{"formula": "Mo3WO8", "sg": "P-6m2, no. 187", "xc": "PET-OMAD-S+D3(BJ) (machine-learned potential)", "cell volume per atom [A^3/atom]": 11.2}
{"formula": "rock salt LaSb", "xc": "PBE", "cell volume per atom [A^3/atom]": 35.1, "experiment": "volume = 33.93 Å³/atom (diffraction)"}